Within DFT (PBEsol), a fluorine dopant on an oxygen site (FO) (next to 1 Hf and 2 Zr) in tetragonal ordered Hf0.5Zr0.5O2 (space group I-4m2, tetragonal) (x_F = 25%) (remark: doubtful: the moment doesn't fit the electron count, so bands are partly filled on this k-mesh) is found to have a net spin moment of the cell of 0.858 μB and a largest spin moment on one atom of 0.316 μB.
A sheet of Ti2Te2P (space group R-3m) (2 layers) was studied in r²SCAN+D3(BJ), where its work function equals 5.02 eV.
trigonal ordered Ga0.5Al0.5As0.5Sb0.5 (space group P3m1, trigonal) was studied in DFT-LDA, where its lattice constant a equals 4.120 Å, its lattice constant c equals 6.801 Å, its density equals 4.873 g/cm³, its mean distance to the nearest neighbour equals 2.491 Å and its shortest distance between two atoms equals 2.454 Å.
Sb2NbAsO10 (space group Amm2) was studied in DFT (PBE), where its hole mass (harmonic mean over directions) equals 1.859 m_e and its highest zone-centre vibration of the computed cell equals 907.3 cm⁻¹.
trigonal ordered In0.5Ga0.5P0.5As0.5 (space group P3m1, trigonal) was studied in DFT (PBE), where its lattice constant a equals 4.123 Å and its lattice constant c equals 20.49 Å.
Within revPBE, the (110) surface of B2 HfRu (space group Pm-3m) (13.6 Å film) is found to have a density of states within about 0.2 eV of the Fermi level of 0.529 states/eV per atom.
Neutral strontium on the magnesium site (SrMg) in trigonal SrMg2Sb2 (space group P-3m1, trigonal) (30-atom supercell, referenced to the pure elements) was studied in DFT (PBE) (remark: doubtful), where its defect formation energy equals -0.02 eV.
Within mBJ, a zinc dopant on an aluminum site (ZnAl) (site 4 of 4) in monoclinic ordered AlP0.75As0.25 (space group Pm, monoclinic) (x_Zn = 12.5%) is found to have a calculated widest gap near the Fermi level of 2.250 eV and a calculated gap between filled and empty levels of 0.000 eV.
An ultrathin sheet of HfZrSnSe6 was studied in HSE06@PBE, where its calculated gap between filled and empty levels equals 0.902 eV.
Within DFT (PBEsol), a neutral vacant selenium site (VSe) (site 1 of 2) in a sheet of As2Se3 (calculated in a cell of 30 atoms) is found to have an ionization potential of 5.24 eV.
Within DFT (PBE), the (0001) surface of D024 HfPd3 (space group P63/mmc) (11.6 Å film) is found to have a work function of 4.88 eV.
In the lab, GaS (P63/mmc) shows a volume of 21.57 Å³/atom (diffraction). Within DFT-LDA, GaS (space group P-6m2) is found to have a volume of 20.5 Å³ per atom.
A nickel dopant on a tin site (NiSn) in cubic Ba2TiSnO6 (space group Fm-3m, cubic) (sublattice concentration 1/4) was studied in DFT (PBE), where its lattice constant a equals 8.139 Å, its mean distance from the doped site to its 6 nearest neighbours equals 2.000 Å and its change in volume per atom equals -2.125 %.
The (001) facet of orthorhombic MgZr2O5 (space group Cmcm, orthorhombic) (15.6 Å thick film) was studied in DFT (PBEsol), where its surface energy equals 1.63 J/m².
An ultrathin sheet of Pb2SO was studied in hybrid DFT (HSE06), where its ionization potential equals 4.74 eV.
Experiment gives FeSe (P4/nmm) a work function of 5.05 eV (on the (001) face, by laser photoemission, on a cleaved crystal). Within DFT-LDA, the (10-10) facet of hexagonal FeSe (space group P63mc, hexagonal) (13.5 Å thick film) (remark: not the ground state) is found to have a work function of 5.22 eV.
tetragonal ordered Sn0.75Si0.25 (space group I-42d, tetragonal) was studied in LAK, where its density of states within about 0.4 eV of the Fermi level equals 0.424 states/eV per atom.
The (11-20) facet of rhombohedral BAlNP (space group R3m, rhombohedral) (4.7 Å thick film) was studied in HSE06@PBE, where its calculated smallest direct gap equals 1.394 eV.
An antimony dopant on a molybdenum site (SbMo) in hexagonal ordered Mo0.5W0.5S2 (space group P-6m2, hexagonal) (sublattice concentration 1/4) was studied in PBE+D3(BJ), where its substitution energy equals 5.40 eV.
Zr substituting for Hf (site 2 of 2) in HfTaN2 (space group Amm2) (16.7% Zr) was studied in DFT (r2SCAN), where its density of states within about 0.4 eV of the Fermi level equals 0.312 states/eV per atom.
When TlBiS2 (R-3m) is measured, the band gap is 0.4 eV. Within PBE0@PBE, rhombohedral TlBiS2 (space group R-3m, rhombohedral) is found to have a calculated widest gap near the Fermi level of 1.728 eV and a calculated gap between filled and empty levels of 1.728 eV.
Within DFT (PBEsol), the (010) facet of monoclinic ordered Na0.5Li0.5Ga4 (space group C2/m, monoclinic) (4.2 Å thick film) (remark: doubtful) is found to have a density of states within about 0.2 eV of the Fermi level of 0.197 states/eV per atom.
Within PET-OMat-S (machine-learned potential), orthorhombic ordered NiGe0.5Si0.5 (space group Pmn21, orthorhombic) (remark: without LO-TO splitting) is found to have a top optical phonon of 384 cm⁻¹.
Within PBE+D3(BJ), a neutral vacant antimony site (VSb) (site 3 of 3) in triclinic BiSb3Te6 (space group P1, triclinic) (30-atom supercell, referenced to the pure elements) (remark: doubtful) is found to have a defect formation energy of 1.70 eV.
Within MACE-MPA-0 (machine-learned potential), neutral interstitial xenon (Xe_i) in orthorhombic ordered Hf0.25Ti0.75O2 (space group C222, orthorhombic) (36-atom supercell, referenced to the pure elements) is found to have a defect formation energy of 7.76 eV.
In experiments on SnO2 (rutile, P42/mnm), the band gap is 3.7 eV (0 K). tetragonal SnO2 (space group P42/nmc, tetragonal) was studied in PBE0@PBE, where its calculated widest gap near the Fermi level equals 2.845 eV and its calculated gap between filled and empty levels equals 2.845 eV.
Within DFT (r2SCAN), tetragonal ordered Ba0.5Sr0.5TaO3 (space group P4/mmm, tetragonal) is found to have a lattice constant a of 4.062 Å and a lattice constant c of 8.120 Å.
The (0001) facet of trigonal Pt2Rh (space group P-3m1, trigonal) (13.6 Å thick film) was studied in DFT (PBE), where its surface energy equals 1.35 J/m².
Within DFT (r2SCAN), Ga substituting for Sn (next to 2 C and 2 Ge) in SnSi2CGe2 (space group P1) (1 in 6) is found to have a substitution energy of -0.69 eV.
Y2ScIn2N5 (space group Immm) was studied in DFT (PBE), where its density equals 6.476 g/cm³, its mean distance to the nearest neighbour equals 2.333 Å, its lattice constant a equals 3.374 Å, its lattice constant b equals 4.781 Å, its lattice constant c equals 16.61 Å and its mean distance from Sc to its 6 nearest neighbours equals 2.323 Å.
The (001) facet of monoclinic ZnSiO3 (space group C2/m, monoclinic) (11.0 Å thick film) was studied in DFT (PBEsol), where its electron affinity equals 4.73 eV.
Within DFT (PBEsol), orthorhombic ordered ScTa0.5Nb0.5O4 (space group Immm, orthorhombic) is found to have a mean electron mass of 0.89 electron masses.